Simulation summary

Compound & Symmetry & Method & Remark & Result & lab value \\
\hline
wittichenite (BiCu3S3) & - & rVV10 & - & calculated minimum direct energy gap 0.78 eV & BiCu3S3 (P212121): smallest direct gap = 1.18 eV (film, 80 K, optical absorption onset) \\
CsTbCdSe3 & Cmcm, No. 63 & HSE06+D3 & - & heat of formation -1.58 eV atom⁻¹ & - \\
CsBi3Se5 & Pnma & DFT (LDA) & - & a-axis length 22.061 Å; cell parameter along the b axis 4.096 Å; c-axis lattice parameter 12.244 Å & a = 22.74, b = 4.171, c = 12.472 Å (293 K, diffraction, on the paper's own axes) \\
CoBr2 & P-3m1 & PBE+U & in its own antiferromagnetic order & total magnetic moment per atom 0.00 μB per atom & - \\
IrSb3 & Im-3 & r²SCAN+rVV10 & - & heat of formation -0.39 eV atom⁻¹ & formation enthalpy = -182 kJ/mol (powder, high-temperature direct synthesis calorimetry) \\
alpha-sodium iridate & - & MS2 & without LO-TO splitting & top zone-centre optical mode 571 1/cm & - \\
skutterudite cobalt triantimonide & - & revPBE & - & volume 24.1 Å³ per atom & volume = 23.05 Å³/atom (diffraction) \\
spinel mercury thiochromite & - & DFT (r2SCAN) & - & spin magnetic moment of Cr 2.80 μB & ordered moment = 2.7 μB (for Cr, give or take 0.1, at 1.5 K, by neutron diffraction, on a powder) \\
Cs2Hg3I8 & Cm, No. 8 & DFT (r2SCAN) & - & a-axis length 7.524 Å; cell parameter along the b axis 22.348 Å; c-axis lattice parameter 7.924 Å; beta 109.21 deg & - \\
HfAg & P4/nmm, No. 129 & optB86b-vdW & - & volume 19.1 Å³ per atom & - \\
BaZnP2O7 (barium zinc diphosphate) & P-1, No. 2 & revPBE+D3 & - & a-axis length 5.360 Å; cell parameter along the b axis 7.275 Å; c-axis lattice parameter 7.617 Å; angle between the b and c axes 102.50 deg; beta 92.13 deg; angle between the a and b axes 94.02 deg & - \\
orthorhombic YFO & Pnma, No. 62 & revTPSS & - & heat of formation -2.49 eV atom⁻¹ & - \\
AlB2-type scandium diboride & - & revPBE & - & bulk modulus B0 184 GPa & bulk modulus = 196 GPa (powder, high-pressure X-ray diffraction) \\
ErBiW2O9 & Pnma & DFT (LDA) & - & heat of formation -2.64 eV atom⁻¹ & - \\
Mn3Ta2O8 & I41/a, No. 88 & optB88-vdW & - & a-axis length 11.271 Å; c-axis lattice parameter 9.828 Å & a = 11.213, c = 9.772 Å (tetragonal anion-deficient fluorite-related, single crystal, 100 K, single-crystal XRD) \\
sillenite-type Bi12GeO20 & - & rev-vdW-DF2 & - & heat of formation -1.38 eV atom⁻¹ & - \\
α-WB & I41/amd & PBE0 & - & heat of formation -0.39 eV atom⁻¹ & formation enthalpy = -63 kJ/mol (α, tetragonal Bg α-MoB-type, 298 K) \\
La5Si3 & I4/mcm, No. 140 & r²SCAN0 & - & volume 28.4 Å³ per atom & volume = 28.05 Å³/atom (diffraction) \\
Ce3Al & P63/mmc & BEEF-vdW & - & a-axis length 6.828 Å; c-axis lattice parameter 5.398 Å & a = 7.04, c = 5.451 Å (α, hexagonal) \\
monazite europium(III) phosphate & - & vdW-DF3-opt2 & - & heat of formation -2.90 eV atom⁻¹ & formation enthalpy = -1870 kJ/mol (powder, 298 K, oxide melt solution calorimetry) \\
LaCuOTe (lanthanum copper oxytelluride) & P4/nmm, No. 129 & rVV10 & - & volume 21.1 Å³ per atom & - \\
Cd2Re2O7 & Fd-3m & PBE0 & - & volume 12.1 Å³ per atom & volume = 12.13 Å³/atom (diffraction) \\
HgIn2Te4 & I-42m, No. 121 & optB88-vdW & - & shear modulus of a randomly oriented polycrystal 13.1 GPa; polycrystalline Young's modulus E 33.9 GPa; effective isotropic Poisson ratio 0.292; elastic stiffness coefficient c11 39.0 GPa; elastic stiffness coefficient c12 26.0 GPa; elastic stiffness coefficient c13 20.1 GPa & C11 = 43.1 GPa (defect stannite, single crystal, 77 K or room temperature, ultrasonic pulse superposition), C12 = 25.4 GPa (defect stannite, single crystal, 77 K or room temperature, ultrasonic pulse superposition), C13 = 21.8 GPa (defect stannite, single crystal, ultrasonic pulse superposition) \\
Ti3SiC2 (titanium silicocarbide) & P63/mmc, No. 194 & vdW-DF2 & - & total magnetic moment per atom 0.00 μB per atom & - \\
SrFe2As2 (strontium iron arsenide) & I4/mmm, No. 139 & revPBE+D3 & the same as without the splitting, since it is a metal in revPBE+D3 & highest zone-center phonon frequency with LO-TO splitting 303 1/cm & - \\
Pb3BiV3O12 & Cc, No. 9 & B3LYP & - & volume 17.7 Å³ per atom & - \\
HfAu & P4/nmm, No. 129 & rVV10 & - & a-axis length 3.533 Å; c-axis lattice parameter 6.415 Å & a = 3.46 Å (TiCu type (B11)) \\
tetragonal spinel lithium zinc niobate & P4322, No. 95 & DFT (PBE) & - & static dielectric constant κ 18.6 & static permittivity = 15.6 (powder, microwave dielectric measurement) \\
Ba2B10O17 & P-1, No. 2 & hybrid DFT (HSE06) & it relaxed far from the starting structure & calculated minimum direct energy gap 7.53 eV & - \\
Co2Si (dicobalt silicide) & Pnma, No. 62 & DFT (r2SCAN) & - & spin magnetic moment of Co 1.08 μB & - \\
orthorhombic sulfate of potash & - & DFT (r2SCAN) & the highest polar mode's & zone-center transverse-optic mode frequency ωTO 1163 1/cm & - \\
hexagonal hafnium diboride & - & LAK & - & shear modulus of a randomly oriented polycrystal 258 GPa; polycrystalline Young's modulus E 583 GPa; effective isotropic Poisson ratio 0.128; elastic stiffness coefficient c11 631 GPa; elastic stiffness coefficient c12 62.8 GPa; elastic stiffness coefficient c13 124 GPa & shear modulus = 223 GPa (ceramic), Young's modulus = 500 GPa (298 K), Poisson's ratio = 0.12 (polycrystal) \\